We ran r²SCAN on monoclinic K2Mo3O12Th (C2/c, no. 15) and found that its V/N is 15.4 A^3/atom. When K2Mo3O12Th (C2/c) is measured, the volume is 15.33 Å³/atom (diffraction).
When orthorhombic CsO6TaW (Ima2, no. 46) is calculated with r²SCAN, the V/N is 15.7 A^3/atom.
We ran r²SCAN on orthorhombic B2NdOsRh (Fdd2, no. 43) and found that its V/N is 14.9 A^3/atom.
We ran r²SCAN on orthorhombic potassium triselenide (Cmc2_1, no. 36) and found that its V/N is 31.0 A^3/atom. As measured, K2Se3 (Cmc21) has a volume of 30.89 Å³/atom (diffraction).
When rhombohedral AgS2Ta (R3m, no. 160) is calculated with r²SCAN, the V/N is 18.1 A^3/atom.
When orthorhombic trisodium phosphate (Pnma, no. 62) is calculated with r²SCAN, the V/N is 12.1 A^3/atom.
When tetragonal CuOPmSe (P4/nmm, no. 129) is calculated with r²SCAN, the V/N is 17.2 A^3/atom.
We ran r²SCAN on rhombohedral Na4Nb3O12Sb (R3c, no. 161) and found that its V/N is 11.8 A^3/atom.
When CsGaH3 (C2/m) is calculated with r²SCAN+rVV10, the V/N is 21.7 A^3/atom.
We ran r²SCAN on rhombohedral Al5Mo (R32, no. 155) and found that its V/N is 15.1 A^3/atom. Measurements on Al5Mo (R-3c) find a volume of 15.47 Å³/atom (diffraction).
We ran r²SCAN on tetragonal Pd2Si2Sr (P4/nmm, no. 129) and found that its V/N is 18.5 A^3/atom.
When rhombohedral KRhTe2 (R-3m, no. 166) is calculated with r²SCAN+rVV10, the V/N is 27.6 A^3/atom.
We ran r²SCAN on tetragonal NaS2Tl (I4_1/amd, no. 141) and found that its V/N is 22.7 A^3/atom.
When rhombohedral Li5NO (R3m, no. 160) is calculated with HSE06+D3, the V/N is 8.9 A^3/atom.
When trigonal AlN2Sc (P3m1, no. 156) is calculated with r²SCAN+rVV10, the V/N is 11.2 A^3/atom.
We ran r²SCAN+rVV10 on rhombohedral ClH2Na4 (R-3m, no. 166) and found that its V/N is 19.8 A^3/atom.
When orthorhombic Na3PS2Se2 (Fmm2, no. 42) is calculated with r²SCAN+rVV10, the V/N is 22.4 A^3/atom.
When Cu2O2S (I-4) is calculated with r²SCAN+D4, the V/N is 14.1 A^3/atom.
When cubic Be2CoNi (Fm-3m, no. 225) is calculated with PBEsol, the V/N is 8.5 A^3/atom.
We ran r²SCAN+rVV10 on monoclinic Na2Se3Sn (P2_1/c, no. 14) and found that its V/N is 27.3 A^3/atom.
When WO2I2 (C2/c) is calculated with r²SCAN+rVV10, the V/N is 24.5 A^3/atom.
We ran r²SCAN on rhombohedral thallium(I) nitrate (R3m, no. 160) and found that its V/N is 16.6 A^3/atom. In experiments on TlNO3 (Pnma), the volume is 15.61 Å³/atom (300 K, diffraction).
When tetragonal AgF4Li (I4/mcm, no. 140) is calculated with r²SCAN, the V/N is 11.7 A^3/atom.
We ran LAK on monoclinic Ca3MgSi2 (P2_1/m, no. 11) and found that its V/N is 25.0 A^3/atom.